When Cr2Mo6Sc3Zr (space group R3m, rhombohedral) is calculated with revTPSS (remark: doubtful: it includes the strain energy of another functional's geometry), the formation energy from the elements is 0.05 eV per atom.
When Zn3MgO4 (space group P-43m, cubic) (external pressure of 4 GPa) is calculated with r²SCAN, the calculated energy gap is 1.89 eV. Measurements on Mg0.25Zn0.75O (alloy, wurtzite, P63mc) find a band gap of 3.8 eV (film, 300 K, optical absorption).
We ran PET-OMat-S (machine-learned potential) on FeNi4 (space group Immm) (+3% biaxial strain in the (100) plane) (remark: without LO-TO splitting) and found that its highest-frequency Γ mode without LO–TO splitting is 241 cm-1.
When SnCd2O4 (space group Pbam, orthorhombic) is calculated with HSE, the lattice parameter a is 5.568 Å, the b-axis lattice constant is 9.970 Å, the cell length c is 3.194 Å, the theoretical density is 7.633 g/cm^3, the ⟨d_NN⟩ is 2.123 Å and the shortest Sn–neighbor distance in the first coordination shell is 2.047 Å. In experiments on SnCd2O4 (Pbam), a = 5.546, b = 9.888, c = 3.193 Å (diffraction, on the paper's own axes).
We ran LDA on Sc3SeS (space group P2/m, monoclinic) and found that its mean atomic volume is 19.4 Å³/atom.
We ran LDA on TiSi2C3 (space group I-4m2, tetragonal) and found that its calculated energy gap is 0.79 eV.
We ran r²SCAN+SOC on V2TiS3Se3 (space group P3m1, trigonal) and found that its net spin moment is 0.23 Bohr magnetons per atom.
We ran OFR2 on LaWF6 (space group Fm-3m) (on the lattice of ScWF6) and found that its average DOS within approximately ±0.2 eV of the Fermi level is 1.376 states/eV per atom.
We ran GGA-PBEsol on AlIr2NbSr (space group I-4m2, tetragonal) and found that its mean atomic volume is 19.7 Å³/atom.
When AlIn3N4 (space group P-43m) (on the lattice of ScIn3N4) is calculated with GGA-PBEsol, the calculated energy gap is 0.21 eV.
We ran HISS on ZnRb4P2 (space group R-3m, rhombohedral) (remark: without LO-TO splitting) and found that its highest-frequency Γ mode without LO–TO splitting is 420 cm-1.
When SiGe (space group P-6m2, hexagonal) is calculated with r²SCANh, the calculated energy gap is 0.99 eV. Measurements on Si0.5Ge0.5 (alloy, amorphous) find an optical gap of 1.43 eV (film, hydrogenated a-Si,Ge:H, about 50 at.% Ge, magnetron sputtered, Tauc plot).